Calculations on amorphous Co87B13 with r2SCAN (remark: a learned potential made the glass) yield a Young's modulus of elasticity of 141.812 GPa.
Calculations on Hg2Na3 (P42/mnm) with r2SCAN yield a Hg-site Vzz of 7.27 ×10²¹ V/m², a quadrupole asymmetry parameter for mercury of 0.81, an absolute value of eQV_zz/h at the mercury nucleus of 68.1 MHz and a highest zero-field quadrupole resonance frequency of the Hg nuclei of 37.6 MHz.
Calculations on interstitial Bi (Bi(i)) in Bi2CaO4 (C2/c) with DD-RSH-CAM (remark: further charges may be stable) yield a (+4/+3) thermodynamic transition level above the valence band edge of 0.93 eV, a (+4/+3) thermodynamic transition level below the conduction band edge of 3.65 eV, a (+3/+1) thermodynamic transition level above the valence band edge of 2.88 eV, a (+3/+1) thermodynamic transition level below the conduction band edge of 1.70 eV, a (+1/-1) thermodynamic transition level above the valence band edge of 3.09 eV and a (+1/-1) thermodynamic transition level below the conduction band edge of 1.48 eV.
Calculations on Cu2Bi2O2SeS (P4mm) with r2SCAN (remark: signs depend on the cell's orientation) yield a d31 coefficient for second-harmonic generation of 1.27 pm/V.
Experiment gives NbCu3Se4 (P-43m) a smallest direct gap of 2.45 eV (powder, optical absorption). Calculations on sulvanite-type NbCu3Se4 (with r2SCAN cell and atomic positions) with G₀W₀@r2SCAN yield a calculated Eg (direct) of 2.77 eV.
Calculations on PdAu2Ga8 (C2/m) with r2SCAN yield a quadrupole asymmetry parameter for palladium of 0.34, an Au-site Vzz of 6.35 ×10²¹ V/m² and a quadrupole asymmetry parameter for gold of 0.99.
Calculations on the TiN (001)/Y-terminated YB2 (0001) interface with r2SCAN+rVV10 (remark: this method failed its lab check) yield an angle of contact of 66 °.
With HSE06 + spin-orbit coupling, we obtain for conduction electrons in MgSb4Se7 (C2/m) a maximum power factor per unit relaxation time (PF/τ) for Seebeck magnitudes ≥ 100 μV/K at 900 K of 20 ×10¹⁰ W/(m K² s).
Calculations on holes in Ca2Ni3O8 (C2/m) with HSE06 + spin-orbit coupling yield a thermopower S with 1e+18 carriers/cm³ at 900 K of 817 μV K⁻¹, a thermopower S with 1e+19 carriers/cm³ at 900 K of 618 μV K⁻¹, a thermopower S with 1e+20 carriers/cm³ at 900 K of 420 μV K⁻¹ and a thermopower S with 1e+21 carriers/cm³ at 900 K of 228 μV K⁻¹.
Calculations on IrCoAs6 (C2/m) with r2SCAN yield an absolute value of eQV_zz/h at the iridium nucleus of 72.0 MHz and a highest zero-field quadrupole resonance frequency of the Ir nuclei of 38.3 MHz.
Calculations on MnP2O7 (P-1) with r2SCAN + spin-orbit coupling yield a MAE per unit volume of 0.031 MJ/m³ and an E_MCA of 0.024 meV per magnetic atom.
With r2SCAN+rVV10, we obtain for the tetragonal Pd4Se (100)/tetragonal AlGaAs2 (100) [zincblende (110)] interface a dipole potential step across the interface of 0.34 eV.
With r2SCAN with HSE06 band edges, we obtain for a Mn atom occupying a Zn lattice site (Mn(Zn)) in K2Zn(H2P2O7)2·2H2O (P-1) (in the growth environment that most promotes this defect) an E_form (EF at midgap) of 0.18 eV.
Calculations on NiSr8Ba6 (R-3) with r2SCAN yield a Ba-site Vzz of 2.11 ×10²¹ V/m², a quadrupole asymmetry parameter for barium of 0.88, an absolute value of eQV_zz/h at the barium nucleus of 12.0 MHz, a highest zero-field quadrupole resonance frequency of the Ba nuclei of 6.75 MHz, a Ni-site Vzz of -0.55 ×10²¹ V/m² and a quadrupole asymmetry parameter for nickel of 0.00.
Calculations on orthorhombic SrV2O6 (101) on tetragonal PdSe (110) with r2SCAN+rVV10 with HSE06 band edges (remark: this method missed its lab check) yield an Ev(SrV2O6) - Ev(PdSe) of -0.80 eV and an Ec(SrV2O6) - Ec(PdSe) of 2.51 eV.
With r2SCAN, we obtain for PtNiY2 (Pmc21) a Pt-site Vzz of 18.7 ×10²¹ V/m² and a quadrupole asymmetry parameter for platinum of 0.87.
With r2SCAN+rVV10 with HSE06 band edges, we obtain for interstitial H (H(i)) in MoMgTeO6 (P21212) a number of unpaired electrons in the -1 charge state of 2.
Calculations on Hf on the Al site (Hf(Al)) in Hf2Al2Ca2O9 (Pbcn) with r2SCAN with HSE06 band edges yield a ZPL energy for hole capture by the 0 charge state of 5.71 eV.
With r2SCAN shifted to the HSE06 gap, we obtain for Sr2N2Br (C2/c) an α_direct at λ = 589 nm of 28 per μm.
With r2SCAN with HSE06 band edges, we obtain for Pb on Bi's site in BaBi2B4O10 (P21/c) (site 4e at 0.27 0.65 0.63, in the growth that favours it most) a ΔEf(q = +1) with the Fermi energy at the VBM of -0.05 eV.
Calculations on ordered Sr3Ga0.5Al0.5 (I4/mmm) with r2SCAN yield a magnetic moment per atom of 0.0 Bohr magnetons per atom.
Calculations on Au-197 Moessbauer spectrometry of Au2Pt3Ba8 (C2/m) with r2SCAN yield a gold quadrupole splitting Δ of 0.18 mm/s, an Au-site Vzz of 1.57 ×10²¹ V/m² and a quadrupole asymmetry parameter for gold of 0.76.
Calculations on AuPd2F6 (C2/m) with r2SCAN+rVV10 yield an Au-site Vzz of 3.56 ×10²¹ V/m², a quadrupole asymmetry parameter for gold of 0.87, an absolute value of eQV_zz/h at the gold nucleus of 47.1 MHz and a highest zero-field quadrupole resonance frequency of the Au nuclei of 26.3 MHz.
Calculations on electrons in YCuS2 (P212121) with r2SCAN + spin-orbit coupling yield a maximum PF/τ at 600 K of 28 ×10¹⁰ W/(m K² s) and a maximum PF/τ at 900 K of 46 ×10¹⁰ W/(m K² s).